Computed values

Nb4FeCu3 [P4/mmm] by optB88-vdW => computed band gap 0.00 eV
TlLiZnS2 [I-4m2] by AM05 => bulk modulus 40 GPa
RbCuF6 [R-3m] by PET-MAD-S 1.6 (machine-learned potential) => energy of formation -1.65 eV/atom
Ni3Fe [Pmmn], -3% equibiaxial strain in (001), other strain components zero by r2SCAN meta-GGA => computed band gap 0.00 eV
SrNi3O4 [Cmmm], fixed SrCu3O4 cell by HSE06 hybrid DFT => net moment 0.25 μB/atom
Co4Pt5Cu [P4/mmm], +1% equibiaxial strain in (001) by HSE06 hybrid DFT => computed band gap 0.00 eV
Pb7Se3Te4 [R-3m], R-3m chemical order, 43% hetero-pairs by r2SCAN meta-GGA (remark: doubtful) => hole mass (harmonic mean over directions) 0.137 m_e
Pt3MoSe6Te2 [Pmm2], fixed W3MoSe6Te2 cell by DFT-LDA => density of states within about 0.4 eV of the Fermi level 0.562 states/eV per atom
Mg2PbO4 [C2/m] by TPSS => energy of formation -1.93 eV/atom
C17H15NO4 [P1] by r²SCAN+D3(BJ) => volume 9.3 Å³/atom; vs experiment: volume = 10.02 Å³/atom (293 K, diffraction)
rhombohedral barium titanate by WC (remark: doubtful: it includes the strain energy of another functional's geometry) => energy of formation -3.21 eV/atom; vs experiment: BaTiO3 (P4mm): formation enthalpy = -1660 kJ/mol, or -3.441 eV/atom (298 K, Barin's thermochemical tables)
BaCaHgP2 [Cmc21] by AM05 (remark: doubtful: it includes the strain energy of another functional's geometry) => energy of formation -0.88 eV/atom
Sr4Zn3Si [Pmm2] by PET-MAD-S 1.6 (machine-learned potential) => energy of formation -0.30 eV/atom
Pd2AuIn [P4/mmm] by DFT (PBEsol) => volume 16.3 Å³/atom
Fe3CoAl4 [P4/mmm] by DFT-LDA => density of states within about 0.2 eV of the Fermi level 0.900 states/eV per atom, spin polarisation near the Fermi level -62.47 %, largest spin moment on one atom 0.681 μB
In4Al3As4P3 [R3m], at 3 gigapascals by r2SCAN meta-GGA => lattice constant a 4.067 Å, lattice constant c 70.05 Å, density 4.631 g/cm³, mean distance to the nearest neighbour 2.465 Å, shortest distance from P to its first shell of neighbours 2.330 Å, longest distance from P to its first shell of neighbours 2.538 Å
Rh4Co5 [I4/mmm] by DFT (PBEsol) => net moment 1.02 μB/atom
IrN2 [P21/c], -1.5% biaxial strain in the (100) plane by HSE06 hybrid DFT => mean electron mass 1.60 m_e
Cd4HgTe2Se3 [Cm] by HSE06 hybrid DFT => computed smallest direct gap 0.601 eV
AgPt3Cu2Al3 [Pmm2] by HSE06 hybrid DFT => computed band gap 0.00 eV
Bi3S3O2 [I4/mmm] by HSE06+D3(BJ) => computed smallest direct gap 0.882 eV
Ru2Nb2C3 [C2/m] by MACE-MPA-0 (machine-learned potential) => volume 11.8 Å³/atom
SrGaSiH [P3m1], +2.4% equibiaxial strain in (10-10) by SOGGA => volume 18.5 Å³/atom; vs experiment: unstrained SrGaSiH (P3m1): volume = 19.00 Å³/atom (diffraction)
Na3GaTe4 [I-42m] by MS1 => density of states within about 0.2 eV of the Fermi level 0.993 states/eV per atom
Pb2SSe, free-standing 2D crystal, under an in-plane biaxial strain of -1.6% by r2SCAN meta-GGA (remark: doubtful) => electron affinity 2.61 eV
K2SnAs2 [Ibam], +1.6% uniaxial strain along [010], other dimensions held by r2SCAN meta-GGA => mean electron mass 0.19 m_e
Al5MoRh4 [P4/mmm] by SCAN => net moment 0.08 μB/atom
Gd2NBi [P4/nmm] by SevenNet-l3i5 (machine-learned potential) => energy of formation -1.25 eV/atom
RhPtAl2 [P4/mmm] by PET-OMat-S (machine-learned potential) => lowest optical phonon at the zone centre (negative if imaginary) 84.24 cm⁻¹
NaLiNb2S4 [P-3m1] by DFT (PBEsol) => elastic Debye temperature 471.3 K
Ca2BiI [Imma] by DFT (PBEsol) (remark: doubtful: the gap is so narrow that the bands may be inverted) => mean electron mass 0.26 m_e
L10 TiRh, +1% equibiaxial strain in (001) by CHGNet 0.3.0 (machine-learned potential) => energy relative to the unstrained cell 0.476 meV/atom, mean in-plane stress, positive in tension 0.433 GPa